Computed values

r²SCAN0 gives YRh2 (Fd-3m) a formation energy of -0.90 eV/atom. Experimentally, it has a formation enthalpy of -196.2 kJ/mol (powder, direct synthesis calorimetry at 1473 K).
revPBE+D3 predicts that W (Im-3m) has an isotropic shear modulus of 168 GPa, an effective isotropic Young modulus Y of 431 GPa, an isotropic Poisson's ratio of 0.281, a second-order elastic constant C11 of 561 GPa, a second-order elastic constant C12 of 211 GPa and a second-order elastic constant C13 of 211 GPa. Experiment gives it a shear modulus of 161 GPa (bcc), a Young's modulus of 411 GPa (bcc), a Poisson's ratio of 0.28 (bcc), a C11 of 522.7 GPa (single crystal, 298 K, ultrasonic pulse superposition) and a C12 of 203 GPa (bcc, single crystal).